Calculated properties

According to r2SCAN+rVV10, Li2ReCl6 (C2/m) has a magnetic moment per atom of 0.0 μB/atom. According to r2SCAN, Ni4AlSi (P-6) has a magnetic moment per atom of 0.0 μB/atom. At the r2SCAN level, MnSe (P6_422) shows a magnetic moment per atom of 0.0 μB/atom. At the r2SCAN level, LuYO2Cl2 (Pmmn) shows a magnetic moment per atom of 0.0 μB/atom. At the r2SCAN+D4 level, BiCl3 (Pca2_1) shows a magnetic moment per atom of 0.0 μB/atom. According to r2SCAN, BaY2ZnO5 (Pnma) has a magnetic moment per atom of 0.0 μB/atom. At the r2SCAN level, KPt2Te3 (R-3m) shows a magnetic moment per atom of 0.0 μB/atom. At the r2SCAN level, Ba2Ca3Si7 (P-62m) shows a magnetic moment per atom of 0.0 μB/atom. According to r2SCAN, ReCo3P2 (Pmn2_1) has a magnetic moment per atom of 0.0 μB/atom. At the r2SCAN level, LiNi3SiB (P6/mmm) shows a magnetic moment per atom of 0.0 μB/atom. According to r2SCAN, RbBa3O3 (I4/mmm) has a magnetic moment per atom of 0.0 μB/atom. At the r2SCAN+rVV10 level, PdTeCl (C2/m) shows a magnetic moment per atom of 0.0 μB/atom. At the r2SCAN level, Li6Zn5O8 (Pmm2) shows a magnetic moment per atom of 0.0 μB/atom. At the r2SCAN+rVV10 level, Ba2EuO2I2 (I4/mmm) (remark: the magnetic order is undecided) shows a magnetic moment per atom of 1.0 μB/atom. According to r2SCAN, Sr3PrMn4O12 (Amm2) (remark: 4f moments left out) has a magnetic moment per atom of 0.0 μB/atom. At the r2SCAN+U level, MnTiF5 (C2/c) shows a magnetic moment per atom of 0.0 μB/atom. At the r2SCAN level, AlNbN2 (P63mc) shows a magnetic moment per atom of 0.0 μB/atom. At the r2SCAN level, Sr2CO4 (Pnma) shows a magnetic moment per atom of 0.0 μB/atom. At the r2SCAN+rVV10 level, GdI2 (P6_3/mmc) shows a magnetic moment per atom of 0.0 μB/atom. As measured, it has a saturation moment per atom of 2.443 μB (powder, magnetisation). At the r2SCAN level, BaPt2Sb2 (C2/m) shows a magnetic moment per atom of 0.0 μB/atom. At the r2SCAN level, SrRh3Pt2 (P6/mmm) shows a magnetic moment per atom of 0.0 μB/atom. At the r2SCAN level, MoSi2N4 (P6_3/mmc) shows a magnetic moment per atom of 0.0 μB/atom. At the r2SCAN level, KCl3 (P2/m) shows a magnetic moment per atom of 0.0 μB/atom. At the r2SCAN+rVV10 level, defect chalcopyrite ZnAl2Te4 shows a magnetic moment per atom of 0.0 μB/atom.